scandium trihydride (space group R-3c, No. 167), at 10 gigapascals by WC -> volume per atom 8 Å³ per atom
Sc2HfZr3Zn6 (space group I4mm, No. 107) by r²SCAN -> volume per atom 18 Å³ per atom
sodium antimony disulfide (space group C2/c, No. 15) by DFT-LDA -> volume per atom 22 Å³ per atom [lab value: NaSbS2 (P-1): volume = 23.95 Å³/atom (diffraction)]
BaNaBiS3 (space group P21/m, No. 11) by MACE-MPA-0 (machine-learned potential) -> volume per atom 28 Å³ per atom
C8H6Br4 (space group P-1, No. 2), at 4 gigapascals by HSE06+D3 -> volume per atom 12 Å³ per atom [lab value: C8H6Br4 (P-1) at ambient pressure: volume = 14.70 Å³/atom (100 K, diffraction)]
TiNi2Si3 (space group R3m), at 1.5 GPa by PET-OMAD-S (machine-learned potential) -> volume per atom 13 Å³ per atom
Sr2PtAl (space group R3m, No. 160), +1.2% (0001) biaxial strain by r²SCAN -> volume per atom 35 Å³ per atom
Gd2CN2O2 (space group P-3m1, No. 164), -1.6% (0001) biaxial strain by SevenNet-l3i5 (machine-learned potential) -> volume per atom 15 Å³ per atom
ordered Ge0.9Sn0.1 (space group I-4, No. 82), +1.6% (001) biaxial strain by GGA-PBEsol -> volume per atom 24 Å³ per atom
Hf2TiNi4Ge4 (space group Immm, No. 71), [010] axis strained uniaxially by +1.6% by SG4 -> volume per atom 14 Å³ per atom
Rb3ClBr2 (space group P-3m1, No. 164) by HSE -> volume per atom 41 Å³ per atom
Co3Zn2Sn (space group P-3m1, No. 164) by PET-OMat-S (machine-learned potential) -> volume per atom 13 Å³ per atom